Calculated properties

Within r²SCAN, MgPtIn₄ (I4/mcm) is found to have a compression modulus of 72 GPa.
In experiments on TiSi2 (Fddd), the bulk modulus is 148.9 GPa (single crystal, Hill average of Nakamura's measured elastic constants). Within r²SCAN, C40 titanium disilicide (P6₂22) is found to have a compression modulus of 151 GPa.
La₂PdGe (P2₁/m) was studied in r²SCAN, where its compression modulus equals 64 GPa.
Within r²SCAN, CaZn₂Al₃ (P6/mmm) is found to have a compression modulus of 69 GPa.
ScCo₅Ga₇ (Imm2) was studied in r²SCAN, where its compression modulus equals 135 GPa.
HfTaW (Imma) was studied in r²SCAN, where its compression modulus equals 196 GPa.
Within r²SCAN, Y2Ru2Ir3B4 (Fmmm) is found to have a compression modulus of 220 GPa.
SrCa₂MgF₈ (P2/m) was studied in r²SCAN, where its compression modulus equals 84 GPa.